r²SCAN+SOC gives PbZrO3 (Amm2) (+1.5% uniaxial strain along [001]) a direction-averaged hole mass mh (harmonic mean) of 0.624 m_e, a strain-induced change in total energy of 1.381 meV atom⁻¹ and a uniaxial stress σ (positive in tension) of 1.995 GPa. r²SCAN predicts that Co1 Cu1 Sb1 (No. 216) has a DOS near EF (about ±0.2 eV) of 0.876 states/eV per atom, a mean Fermi speed of 4.644 10⁵ m/s, an elastic stiffness c11 of 117.0 GPa, an elastic stiffness c12 of 121.6 GPa and an elastic stiffness c44 of 16.43 GPa. In experiments on Cu2MnSnS4 (I-42m), the saturation moment per atom is 0.5875 μB (in a saturating field, 1.4 K, vibrating-sample magnetometry). r²SCAN predicts that stannite Cu2MnSnS4 (I-42m) has a magnetization M of 0.62 Bohr magnetons per atom. rev-vdW-DF2 gives ordered Hf0.5Ti0.5S1.5Se0.5 (No. 8) (remark: without LO-TO splitting) a maximum zone-center phonon frequency (no LO-TO splitting) of 332 cm-1.